First-principles data

| crystal | symmetry | case | method | remark | result | lab value |
|---|---|---|---|---|---|---|
| cubic SrSnO3(110) surface | - | terminated by half a layer of O over SrSnO, from the bulk band edges | DFT-r2SCAN | - | E_vac − E_VBM 6.54 eV | SrSnO3 (Pnma): ionisation energy 8.024 eV (film, 11 nm, in situ UPS) |
| calcium aluminum tantalum oxide CaAlTaO5 | C2/c, monoclinic | oxygen vacancy defect (VO), site 8f at 0.19 0.44 0.91 | DD-RSH-CAM | further charges may be stable | (2+/0) level relative to the valence band maximum 5.33 eV; (2+/0) level's depth below the conduction band minimum 1.94 eV; acceptor ionization energy (0/−) 6.20 eV; (0/−) level's depth below the conduction band minimum 1.07 eV | - |
| Ca3AsN | Pnma | (121) surface, ending in 4 Ca over Ca | DFT-r2SCAN | - | γ_surf 0.93 J/m² | - |
| SrLaMnTaO6(010) surface | Pc, monoclinic | terminated by O over O, from the bulk band edges | r²SCAN+U | - | electron affinity (EA) 2.08 eV | - |
| Cu6NbVTe8 | P-42m | V on Nb's site, in the growth that favours it most | r²SCAN+rVV10 with HSE06 band edges | - | formation energy in the 0 charge state with the Fermi level at the valence band maximum -0.01 eV | - |
| alpha-ZrI2 | - | oxygen-on-iodine substitution (OI), site 2e at 0.95 0.25 0.65 | r²SCAN+rVV10 with HSE06 band edges | further charges may be stable | number of unpaired electrons (q = +1) 0.00; number of unpaired electrons (q = 0) 1 | - |
| calcium gallium phosphide CaGa2P2 | P6_3/mmc, hexagonal | gallium vacancy defect (VGa), in the growth that favours it most | r²SCAN with HSE06 band edges | further charges may be stable | defect formation energy at mid-gap 1.19 eV | - |
| magnesium zinc oxide Mg5ZnO6 | C2/m, monoclinic | fluorine-on-oxygen substitution (FO), site 8j at 0.25 0.17 0.25, in the growth that favours it most | r²SCAN with HSE06 band edges | further charges may be stable | defect formation energy at mid-gap 0.48 eV | - |